Calculated properties

Compound; Symmetry; System; Method; Remark; Result; expt.
beta-Li3PO4; -; ε = +2.4% along [001], all other strain components zero; GGA-PBE; -; calculated minimum direct band gap 5.857 eV; unstrained Li3PO4 (Pnma): optical gap = 8.37 eV (single crystal, 78 K, optical absorption edge at K = 100 cm-1)
tetragonal ZrTa2; I4/mmm; uniaxial strain ∥ [001]: +3%; GGA-PBE; -; "average DOS within approximately ±0.2 eV of the Fermi level 1.293 states/eV per atom; energy relative to the unstrained structure 6.783 meV atom⁻¹; applied uniaxial stress (σ > 0 for tension) 3.468 GPa"; -
cubic LiBF4; P-43m; -; GW (G0W0@PBE); -; calculated minimum direct band gap 13.79 eV; -
NiAs-type VS; P63/mmc; -; GGA-PBE; -; average volume per atom 13 Å3/atom; volume = 14.21 Å³/atom (diffraction)
zircon-type LuVO4; I41/amd; -; r2SCAN+rVV10; -; effective mass of electrons 1.19 m_e; -
hexagonal La2O2S; P-3m1; +2.4% biaxial strain in the (10-10) plane, other dimensions held; GGA-PBEsol; -; "average nearest-neighbour interatomic distance 2.545 Å; shortest center-to-vertex distance in the S coordination polyhedron 3.052 Å; distance from sulfur to the furthest atom in its first coordination sphere 3.085 Å"; -
β-Sn3N4; P63/m; -; GGA-PBE; doubtful: the gap is so narrow that the bands may be inverted; effective mass of electrons 0.10 m_e; -
alpha-BiB3O6; -; -; GGA-PBEsol; doubtful: it includes the strain energy of another functional's geometry; ΔEf -2.2 eV per atom; -
trigonal InGaSeS; P3m1; at a pressure of 1 GPa; HSE; -; calculated electronic band gap 1.5 eV; -
hexagonal Ti; P6/mmm; -; revPBE; -; DOS(EF) 0.846 states/eV per atom; -
W3S5Te; -; sheet, -0.75% biaxial strain in its plane; GGA-PBEsol; -; calculated electronic band gap 1.8 eV; -
monoclinic CuGaSeTe; Cc; under biaxial strain of -1% in the (100) plane; PET-OMAD-S (machine-learned potential); -; average volume per atom 24 Å3/atom; -